First-principles data

A15 V3Si (Pm-3n), (100) surface, ending in V2Si over V / r2SCAN / vacuum work function: 4.48 eV [experiment: V3Si (A15 (beta-tungsten structure), Pm-3n): work function 4.4 eV ((001) face, previous measurement quoted)]
SbSe3Si (R-3), interchange of one Sb atom and one Si atom, charge: 0 / r2SCAN+rVV10 / energy cost of swapping two nearby atoms: 1.71 eV
Sr2V0.267Fe0.733O4 (I4/mmm), random alloy / HSE06 / calculated bandgap energy: 0.79 eV
rhombohedral AgBiSe2 (R-3m), Tm on Bi's site, in the growth that favours it most / r2SCAN with HSE06 band edges / defect formation energy at mid-gap: 0.35 eV
AlN, In migration by the vacancy mechanism, wurtzite, on Al's site, paired with a vacancy of Al, charge -3 / HSE06 (remark: this method missed its lab check) / hopping barrier within the (0 0 1) plane: 2.42 eV
Sr2Hf3O8 (C2/m), interstitial O, in the growth that favours it most / r2SCAN with HSE06 band edges / energy of formation for net charge +2 with the electron chemical potential at the VBM: 0.43 eV / energy of formation for net charge +1 with the electron chemical potential at the VBM: 0.99 eV / energy of formation for net charge 0 with the electron chemical potential at the VBM: 1.91 eV / energy of formation for net charge -1 with the electron chemical potential at the VBM: 4.54 eV / energy of formation for net charge -2 with the electron chemical potential at the VBM: 8.05 eV
LaPtSn3(001) surface (Cmmm), outermost layer half a layer of LaSn, subsurface PtSn2 / r2SCAN / isotropic part of the surface stress tensor (positive for tension): 1.1 N/m
SnTeS4 (P2/m) / r2SCAN+rVV10 / V/N: 23.9 Å^3/atom
BiO6TaTi(0001) surface (P-31c), outermost layer half a layer of Bi, subsurface 3 O / r2SCAN / E_surf: 0.49 J m-2
ordered Hf0.5Zr0.5O2 (Cmmm) / r2SCAN with HSE06 band edges (remark: only lower bounds) / p-type Fermi-level pinning energy relative to the valence band maximum: 0.99 eV / E_C − E_F at the n-type dopability limit: -0.05 eV
InLiMo3O8 (P3m1), nitrogen substituting for oxygen, 3d position, fractional coordinates 0.5, 0.5, 0.32 / r2SCAN with HSE06 band edges / PL band width W(300 K) for electron capture by the 0 state: 0.47 eV
AgBiCl2S (Cmcm), samarium substituting for bismuth, at the allowed chemical potentials that minimize its formation energy / r2SCAN with HSE06 band edges / defect formation energy at mid-gap: 0.48 eV
Sc9Te2(010) surface (Cmc21), outermost layer Sc, subsurface Sc (out of 3 Sc), 2 Sc (out of 3 Sc) and Sc / r2SCAN / isotropic part of the surface stress tensor (positive for tension): 0.9 N/m
SrCaYBiO6 (P-1), (001) surface, ending in SrCaO2 over O, from the bulk band edges / HSE06 / EA: 1.96 eV
Pb0.5Y0.5Te (Fm-3m), random alloy / r2SCAN+rVV10 (remark: The cell didn't keep the structure that is given, since its atoms moved up to 2.0 Å from their sites, so its values are those of a distorted form) / mean Pb–Te bond distance in the given structure: 3.59 Å / mean Y–Te bond distance in the given structure: 3.16 Å
Al4O7Sr (C2/c), oxygen vacancy, Wyck. 4e, frac. coords [0, 0.47, 0.25] / r2SCAN with HSE06 band edges (remark: further charges may be stable) / (2+/0) thermodynamic transition level above the valence band edge: 3.08 eV / (2+/0) thermodynamic transition level below the conduction band edge: 2.47 eV